1. trigonal cesium antimony chloride (space group P321), (11-20) plane strained biaxially by -2.25%, remaining dimensions unchanged: PBE0@PBE calculated E_gap 3.67 eV [lab value: unstrained Cs3Sb2Cl9 (P321): optical gap 2.96 eV (powder, diffuse reflectance)]
2. InGaSTe2, isolated sheet, constrained to the InSbSTe2 lattice: DFT-PBEsol nearest-neighbor distance averaged over all atoms 2.775 Å, vertical distance between the top and bottom atoms 6.312 Å, average of the 3 shortest interatomic distances from the Ga site 2.548 Å
3. CdZrCSe (space group P3m1), +1% [0001] uniaxial strain: PBE+D2 total energy per atom referenced to zero strain 0.417 meV atom⁻¹, σ_uniaxial (tensile > 0) 0.621 GPa
4. Fe3CoNi8 (space group Pmmm), -2.4% biaxial strain in the (001) plane: MACE-MPA-0 (machine-learned potential) volume 10.9 Å³ per atom
5. Pb2TiNbO6 (space group P4/mmm): DFT-r2SCAN DOS within ~0.2 eV of E_F 0.267 states/eV per atom
6. TiSn2S4Se2 (space group P-3m1), +1.6% biaxial strain in the (0001) plane, other dimensions held: PBE+D3(BJ) (remark: doubtful: the gap is so narrow that the bands may be inverted) reciprocal of the direction-averaged inverse hole effective mass 0.702 m₀
7. ZrTaSiN (space group R3m): MACE-MPA-0 (machine-learned potential) elastic stiffness c44 63.48 GPa, VRH Poisson's ratio 0.355, polycrystalline longitudinal elastic wave velocity v_l 4.551 km s⁻¹, isotropic aggregate V_S 2.158 km s⁻¹, Θ_D (elastic) 295.3 K
8. scandium niobate (ScNbO4) (space group P-4m2): mBJ calculated smallest valence-to-conduction band gap at the same k-point 2.983 eV [lab value: ScNbO4 (monoclinic wolframite-type, P2/c): band gap 4.8 eV (powder, UV-vis diffuse reflectance)]
9. TiSi2O6 (space group C2): DFT-PBE d_min(Si–first shell) 1.632 Å, distance from Si to its farthest first-shell neighbor 1.636 Å
10. CoGa2O4 (space group Fd-3m), +1% uniaxial strain along [110]: revPBE max. atomic spin moment m_s 2.617 μ_B
11. ditantalum nitride (Ta2N) (space group I41/amd): DFT-PBEsol ρ_calc 16.06 g cm⁻³, nearest-neighbor distance averaged over all atoms 2.142 Å, a 4.374 Å, lattice constant c 8.125 Å, average of the 3 shortest interatomic distances from the Ta site 2.174 Å [lab value: Ta2N (hexagonal, P63/mmc): density 15.86 g/cm³ (theoretical (X-ray) density)]
12. GeSi13 (space group R3): HSE03 calculated smallest valence-to-conduction band gap at the same k-point 1.909 eV
13. NaAuRe2O8 (space group I-4): DFT-r2SCAN volume 13.9 Å³ per atom
14. SnHg2Zn2S5 (space group Imm2): revTPSS calculated smallest valence-to-conduction band gap at the same k-point 1.108 eV
15. MoSSe (space group P-6m2), (0001) plane strained biaxially by -2.25%, remaining dimensions unchanged: DFT (LDA) reciprocal of the direction-averaged inverse hole effective mass 0.947 m₀, total energy per atom referenced to zero strain 16.74 meV atom⁻¹, mean biaxial stress (tension positive) -6.720 GPa
16. FeNi (space group R-3m): rVV10 DOS within ~0.2 eV of E_F 0.966 states/eV per atom, average band velocity magnitude at E_F 3.369 10⁵ m/s, spin polarisation near the Fermi level -38.07 %, max. atomic spin moment m_s 2.372 μ_B [lab value: FeNi (alloy, Fm-3m): ordered moment 2.6 μB (for Fe, neutron diffuse scattering)]
17. RuNbO4 (space group Cmmm), +2.4% [100] uniaxial strain: MACE-MPA-0 (machine-learned potential) total energy per atom referenced to zero strain 5.135 meV atom⁻¹, σ_uniaxial (tensile > 0) 5.795 GPa
18. Pb2ZrRuO6 (space group Fm-3m), at 8 GPa: DFT-HSE06 net spin moment 0.20 μ_B/atom
19. AlLi (space group P-6m2): DFT-r2SCAN DOS within ~0.2 eV of E_F 0.256 states/eV per atom, average band velocity magnitude at E_F 9.836 10⁵ m/s
20. AlB3N4 (space group P3m1), -1% biaxial strain in the (11-20) plane: DFT-PBE out-of-plane strain ε_⊥ for the (11-20) orientation 0.380 %
21. SnGeSi8 (space group R3m), (0001) plane strained biaxially by +1.5%: DFT-PBE a 4.024 Å, lattice constant c 48.41 Å, ρ_calc 3.054 g cm⁻³, nearest-neighbor distance averaged over all atoms 2.401 Å, d_min(Sn–first shell) 2.532 Å, distance from Sn to its farthest first-shell neighbor 2.620 Å
22. CaCoNiAs2 (space group I-4m2), (110) plane strained biaxially by +2%, remaining dimensions unchanged: DFT-PBEsol net spin moment 0.17 μ_B/atom
23. Na2AuSn (space group F-43m): PET-MAD-S 1.6 (machine-learned potential) K_0 45 GPa
24. TiSnSe4, isolated sheet: DFT-PBEsol (remark: doubtful) DOS within ~0.2 eV of E_F 0.212 states/eV per atom
25. Ti2VWSi8 (space group C222): rev-vdW-DF2 DOS within ~0.4 eV of E_F 0.367 states/eV per atom
26. Ba4Zr3PbO12 (space group Im-3m): DFT-PBE calculated smallest valence-to-conduction band gap at the same k-point 1.875 eV
27. GaAlAsSb (space group P3m1): PET-MAD-S 1.6 (machine-learned potential) ΔE_f -0.31 eV/atom
28. Mn2FeO6, sheet: DFT-PBE (remark: not the ground state) DOS within ~0.2 eV of E_F 0.543 states/eV per atom, spin polarisation near the Fermi level -100 %, max. atomic spin moment m_s 2.647 μ_B
29. TaSTe (space group P-6m2): optB86b-vdW DOS within ~0.2 eV of E_F 1.163 states/eV per atom
30. Ni2Zn2SbAs (space group P4mm), -0.5% [001] uniaxial strain: DFT-PBE DOS within ~0.2 eV of E_F 0.406 states/eV per atom
31. Bi2RuScO6 (space group P4/mmm): DFT-PBEsol ΔE_f -1.54 eV/atom
32. GeBiSbTe4, isolated sheet: DFT-PBEsol calculated smallest valence-to-conduction band gap at the same k-point 0.609 eV